DFT results

With HSE06, we obtain for ZnZr3 (Pm-3m) a volume of 20.6 Å³ per atom. Calculations on VHfCN (P-6m2) with revTPSS (remark: doubtful: it includes the strain energy of another functional's geometry) yield a formation energy of -1.01 eV per atom. With LDA, we obtain for kotulskite (PdTe) a volume of 20.4 Å³ per atom. As measured, it has a volume of 21.17 Å³/atom (diffraction). Calculations on CrNi5 (P4/mmm) with r2SCAN yield a lowest optical phonon at the zone centre (negative if imaginary) of 115.1 cm⁻¹.